Calculated properties

compound & symmetry & case & method & remark & result & experiment \\
\hline
RhYGe$_{3}$ & I4mm, tetragonal & - & OFR2 & - & formation energy per atom -0.63 eV atom⁻¹ & - \\
NbTaN & P4/nmm, tetragonal & - & LDA & - & average DOS within approximately ±0.2 eV of the Fermi level 0.576 states/eV per atom & - \\
Zn$_{2}$CdSSe$_{2}$ & Cm, monoclinic & - & PBEsol & - & lowest q = 0 optical phonon frequency ν$_{opt}$ (minus sign if imaginary) 51.05 cm⁻¹ & - \\
strontium orthostannate & Cmce, orthorhombic & at 5 GPa & PBEsol & - & average volume per atom 14.2 Å³/atom & - \\
SnCa$_{3}$Te$_{4}$ & Pm-3m, cubic & - & HSE06 & doubtful: it includes the strain energy of another functional's geometry & mixing energy relative to SnTe and CaTe in the Fm-3m structure -23.83 meV/atom & - \\
InCsBr$_{3}$ & Imm2, orthorhombic & (001) in-plane biaxial strain of -3% & r2SCAN & - & cell length a 9.047 Å; b 14.34 Å; unit-cell parameter c 6.625 Å; calculated density 3.766 g cm⁻³; average nearest-neighbor distance ⟨d$_{NN}$⟩ 2.782 Å; minimum first-shell coordination distance d$_{min}$ of Cs 3.586 Å & - \\
Au$_{2}$ScHgSi$_{2}$ & P-6m2, hexagonal & (0001) in-plane biaxial strain of +4.5% & r²SCAN+SOC & - & average volume per atom 19.1 Å³/atom & - \\
SrLa2YRu & P4/mmm & - & MACE-MPA-0 (machine-learned potential) & - & bulk modulus 46 GPa & - \\
Bi$_{3}$AsSe$_{6}$ & R3m, rhombohedral & - & r²SCAN-L & - & average electron effective mass 0.21 m₀ & - \\
AgAlO2 & P63/mmc & +1% biaxial strain in the (0001) plane & PBEsol & - & total energy per atom referenced to zero strain 2.192 meV/atom; average in-plane stress (tensile positive) 3.492 GPa & - \\
pyroxene-type GaBiO$_{3}$ & - & - & r2SCAN & - & lowest q = 0 optical phonon frequency ν$_{opt}$ (minus sign if imaginary) 19.90 cm⁻¹; mean clamped-ion dielectric constant 4.772; isotropically averaged refractive index n(λ → ∞) 2.185 & - \\
GaAgSc & P-6m2, hexagonal & - & HSE06 & - & formation energy per atom -0.48 eV atom⁻¹ & - \\
SnAg$_{2}$S$_{2}$Se & Cmc2$_{1}$, orthorhombic & - & r2SCAN & - & calculated density 5.161 g cm⁻³; average nearest-neighbor distance ⟨d$_{NN}$⟩ 2.467 Å; cell length a 12.37 Å; b 7.230 Å; unit-cell parameter c 6.869 Å; average distance from the Ag site to its 4 nearest neighbors 2.588 Å & - \\
PbCuSb & P2$_{1}$3, cubic & - & r2SCAN & - & average DOS within approximately ±0.4 eV of the Fermi level 0.515 states/eV per atom; maximum zone-centre vibrational frequency of the computational cell 179.3 cm⁻¹ & - \\
ordered CdSn$_{0.5}$Ge$_{0.5}$N$_{2}$ & I-4, tetragonal & - & r2SCAN & - & lowest q = 0 optical phonon frequency ν$_{opt}$ (minus sign if imaginary) 110.1 cm⁻¹ & - \\
ScPt2Zn3 & P6/mmm & - & HISS & - & single-crystal elastic constant C33 296.6 GPa; single-crystal elastic constant C44 44.63 GPa; ν$_{H}$ 0.343; polycrystalline longitudinal sound velocity 4.430 km s⁻¹; S-wave velocity of the polycrystalline material 2.166 km s⁻¹; Debye temperature (elastic) 286.2 K & - \\
MgRh2In & Fm-3m & - & HSE06 & - & average volume per atom 15.5 Å³/atom & - \\
KRbNa2S2 & P4mm & - & PET-OMAD-S+D3(BJ) (machine-learned potential) & - & average volume per atom 24.7 Å³/atom & - \\
ordered Ga$_{0.25}$Al$_{0.75}$Sb$_{0.25}$As$_{0.75}$ & P3m1, trigonal & - & PBEsol & - & lowest q = 0 optical phonon frequency ν$_{opt}$ (minus sign if imaginary) 44.19 cm⁻¹ & - \\
ordered YP$_{0.25}$Sb$_{0.75}$ & Cmmm, orthorhombic & - & PBEsol & - & Debye temperature (elastic) 294.2 K & - \\
InSc$_{2}$MgN & P4/mmm, tetragonal & - & MACE-MPA-0 (machine-learned potential) & - & lowest q = 0 optical phonon frequency ν$_{opt}$ (minus sign if imaginary) 108.5 cm⁻¹ & - \\
SnAg$_{2}$BeTe$_{2}$Se$_{2}$ & C2, monoclinic & - & CAM-B3LYP & - & mixing energy relative to BeAg$_{2}$SnSe$_{4}$ and BeAg$_{2}$SnTe$_{4}$ in the I-4 structure 13.10 meV/atom & - \\
HgRhF6 & R-3 & - & HSE06 & - & maximum atom-resolved spin moment 0.797 μB & - \\
InBa$_{5}$ & P4/mmm, tetragonal & - & AM05 & - & average DOS within approximately ±0.2 eV of the Fermi level 1.482 states/eV per atom & - \\
Ag$_{5}$Sr & F-43m, cubic & at 1.5 GPa & HISS & - & average volume per atom 21.1 Å³/atom & Ag5Sr (P6/mmm) at ambient pressure: volume 21.47 Å³/atom (diffraction) \\
Ni$_{8}$YLaGe$_{2}$ & Immm, orthorhombic & - & r2SCAN & - & average volume per atom 14.1 Å³/atom & - \\
monoclinic AlNbO4 & C2/m & +3% uniaxial strain along [010] & r2SCAN & - & cell length a 12.00 Å; b 3.879 Å; unit-cell parameter c 6.444 Å; calculated density 4.265 g cm⁻³; average nearest-neighbor distance ⟨d$_{NN}$⟩ 1.858 Å; distance from oxygen to the furthest atom in its first coordination sphere 2.146 Å & AlNbO4 (C2/m): a = 12.156, b = 3.735, c = 6.489 Å (X-ray powder diffraction, on the paper's own axes) \\
ZnSr$_{2}$ & I4/mcm, tetragonal & - & OFR2 & - & average DOS within approximately ±0.2 eV of the Fermi level 1.041 states/eV per atom & - \\
Ge$_{3}$S$_{5}$Se & Cm, monoclinic & (001) in-plane biaxial strain of +1% & SCAN+rVV10 & - & total energy per atom referenced to zero strain 0.993 meV/atom; average in-plane stress (tensile positive) 0.809 GPa & - \\
Hg$_{2}$Cd$_{2}$Mg$_{2}$TeS$_{5}$ & C2, monoclinic & +1.5% [010] uniaxial strain & HSE06 & - & distance from cadmium to the furthest atom in its first coordination sphere 2.579 Å; average lateral strain -0.599 % & - \\
SnAu$_{3}$MnMg & R3m, rhombohedral & - & PBEsol+DMFT & not the ground state & largest long-lived d-shell local moment in the paramagnetic state 3.783 μB; largest instantaneous d-shell moment m$_{inst}$ 3.864 μB & - \\
zirconium diselenide & P2$_{1}$/m, monoclinic & - & PBEsol & - & arithmetic mean of the Voigt and Reuss shear moduli 32.12 GPa; E$_{Hill}$ 83.41 GPa; ν$_{H}$ 0.298; polycrystalline longitudinal sound velocity 4.274 km s⁻¹; S-wave velocity of the polycrystalline material 2.292 km s⁻¹ & - \\